First-principles data

We ran r²SCAN on ordered ZnSe<sub>0.75</sub>S<sub>0.25</sub> [I-42m] and found that its net magnetic moment μ is 0.00 μB/atom.

We ran r²SCAN on a neutral yttrium-site vacancy (V<sub>Y</sub>) in Y<sub>4</sub>HfIr<sub>5</sub> [P4/mmm] (Y-rich) and found that its energy of formation is 3.31 eV.

We ran HSE06 on PbCu2Te3 [Imm2] and found that its calculated E<sub>gap</sub> is 0.00 eV.

We ran r²SCAN on the (100) surface of Al2Te3 [Cc] (remark: may be polar) and found that its specific surface energy is 0.41 J/m².

When the (110) surface of NiRh<sub>3</sub>Zn<sub>4</sub> [P4/mmm] is calculated with RPBE (remark: on (110), O next to Ni, H to Rh), the dissociative adsorption barrier of gas-phase H<sub>2</sub>O (RPBE) is 0.72 eV, the ΔE‡(H<sub>2</sub>O* dissociation, RPBE) is 0.81 eV and the E<sub>TS</sub> for H<sub>2</sub>O dissociation in RPBE is 0.719 eV.

We ran r²SCAN on the (310) surface of spinel MnSc<sub>2</sub>Se<sub>4</sub> (remark: on (310), with the saddle 0.77 eV below the gas) and found that its kinetic barrier to dissociative adsorption of H<sub>2</sub>O gas with the r2SCAN meta-GGA is 0.00 eV.

When La<sub>16</sub>NiSi<sub>11</sub> [P-4] is calculated with r²SCAN, the formation energy per atom is -0.69 eV atom⁻¹.

We ran r²SCAN on the (11-26) surface of Sm<sub>2</sub>FeIr<sub>3</sub> [R-3m] and found that its work function is 3.54 eV.

We ran HSE06 on La<sub>15</sub>BiMo<sub>8</sub>O<sub>48</sub> [Cm] and found that its cell volume per atom is 16.1 Å^3/atom.

We ran HSE06+D3 on As<sub>2</sub>S<sub>3</sub> [P-1] and found that its calculated smallest valence-to-conduction band separation at the same k-point is 1.88 eV, its bandgap calculated with spin–orbit coupling (SOC) is 1.79 eV, its crystal density is 3.88 g/cm3 and its E<sub>hull</sub> (compound itself excluded from the hull) is 26 meV per atom. In experiments on As2S3 (monoclinic alpha (orpiment), P21/c), the band gap is 2.7 eV (optical absorption). In experiments on As2S3 (orpiment, P21/c), the density is 3.43 g/cm³ (298 K). In experiments on As2S3 (phase not stated), the smallest direct gap is 2.8 eV (single crystal, absorption).

We ran r²SCAN on the (110) surface of Ag<sub>5</sub>Zn<sub>8</sub> [I-43m] and found that its specific surface energy is 1.02 J/m².

We ran r2SCAN with spin-orbit coupling on ordered GaSb<sub>0.5</sub>P<sub>0.5</sub> [I-42d] and found that its overall proportion of VBM spin polarization along one axis from r2SCAN is 50 %, its conduction-band-edge spin splitting calculated with r²SCAN is 7 meV, its r2SCAN k-linear spin-splitting coefficient at the CBM is 0.37 eV Å, its r2SCAN Rashba fraction of the CBM spin texture is 51 %, its single-axis share of the spin texture at the conduction band minimum in r²SCAN is 100 % and its r²SCAN-calculated overall uniaxial share of spin polarisation at the conduction band edge is 50 %.

We ran r²SCAN on a neutral O vacancy in Sr2Hf7O16 [R-3] and found that its M<sub>tot</sub>(with vacancy) − M<sub>tot</sub>(pristine) is 0.00 Bohr magnetons.

We ran r2SCAN+rVV10 on the (01-13) surface of hexagonal Sb2Te [P-3m1] and found that its specific surface energy is 0.45 J/m².

We ran r²SCAN on the (10-17) surface of MgMnO3 [R-3] and found that its specific surface energy is 1.37 J/m².

When the (110) surface of Mg16SeS15 [I-43m] is calculated with r²SCAN, the specific surface energy is 0.66 J/m².